Calculations on Zn2BeO3 (Cmc21) with r2SCANh yield a computed electronic band gap of 3.64 eV.
With DD-r2SCANH with spin-orbit coupling, we obtain for LaBiF6 (Amm2) a computed electronic band gap of 7.34 eV.
With DFT-HSE06, we obtain for SrYScTe4 (P2/m) a computed electronic band gap of 1.08 eV.
With DFT-HSE06, we obtain for Zn2SnSiP4 (I-4) a computed electronic band gap of 2.03 eV.
With r2SCANh, we obtain for Hg2CdTe2Se (Cmc21) a computed electronic band gap of 0.50 eV.
With HSEsol, we obtain for Pb7GeO16 (Immm) a computed electronic band gap of 0.51 eV.
With an optimally tuned hybrid with spin-orbit coupling, we obtain for MgZn3S4 (P-43m) a computed electronic band gap of 4.40 eV. When Zn0.75Mg0.25S (alloy, P63mc) is measured, the band gap is 3.95 eV (film, 300 K, optical transmission).
Calculations on FeB2 (Pnma) with DFT-HSE06 yield a computed electronic band gap of 1.17 eV.
Calculations on Ba4GaTaO8 (Cmmm) with DFT-HSE06 yield a computed electronic band gap of 4.87 eV.
Calculations on Hg2CdTe3 (Cc) with HSE06+D3 yield a computed electronic band gap of 0.59 eV.
Calculations on Bi2SnSe4 (R-3m) with DFT-HSE06 (remark: without spin-orbit coupling) yield a computed electronic band gap of 0.61 eV.
Calculations on Na2MgGeTe4 (C2) with r2SCAN+rVV10 yield a computed electronic band gap of 1.07 eV.
Calculations on Cd2ZnSe2S (Imm2) with r2SCAN+rVV10 yield a computed electronic band gap of 1.24 eV.
Calculations on Sr2YTaO6 (P21/c) with evGW0 yield a computed electronic band gap of 6.45 eV. When Sr2YTaO6 (P21/c) is measured, the band gap is 4.7 eV (powder, diffuse reflectance).
With r2SCAN+rVV10, we obtain for In2Bi (P63/mmc) a computed electronic band gap of 0.00 eV.
Calculations on Bi4As2Se3 (P-3m1) with DFT-HSE06 yield a computed electronic band gap of 0.79 eV.
With HSE06+D3, we obtain for Pb2Bi2Te4Se (P-3m1) a computed electronic band gap of 0.71 eV.
With DFT-HSE06, we obtain for antifluorite K2S a computed electronic band gap of 3.36 eV.
Calculations on Li2Ga2SiS6 (Fdd2) with DD-r2SCANH with spin-orbit coupling yield a computed electronic band gap of 5.00 eV.
With DFT-HSE06, we obtain for LiLuTe2 (P3m1) a computed electronic band gap of 2.08 eV.
Calculations on La4Bi3Te (I4/mmm) with DFT-r2SCAN yield a computed electronic band gap of 0.00 eV.
Calculations on CuMg2InS4 (I-42m) with DFT-HSE06 yield a computed electronic band gap of 2.47 eV.
With DFT-HSE06, we obtain for Mg2CdZnSe4 (I-42m) a computed electronic band gap of 2.65 eV.
With HSEsol, we obtain for Ca2PdH4 (I4/mmm) a computed electronic band gap of 0.61 eV.
Calculations on Th4SbTe3 (P4/mmm) with r2SCAN+rVV10 yield a computed electronic band gap of 0.00 eV.
With r2SCAN0, we obtain for Cs2LiGa3F12 (R-3m) a computed electronic band gap of 9.58 eV.
With DFT-HSE06, we obtain for Cu4ZrTe4 (I-42m) a computed electronic band gap of 1.99 eV.
With DFT-HSE06, we obtain for KMnF4 (P4/mmm) a computed electronic band gap of 2.79 eV.
Calculations on SrZrP2 (R-3m) with HSEsol yield a computed electronic band gap of 0.00 eV.
Calculations on Th3Cu2Ge4 (C2/m) with DFT-r2SCAN yield a computed electronic band gap of 0.00 eV.
Calculations on Ba2MgTe3 (Pnma) with DFT-HSE06 yield a computed electronic band gap of 2.29 eV.
Calculations on Ca(N3)2 (Fddd) with DFT-HSE06 yield a computed electronic band gap of 4.77 eV.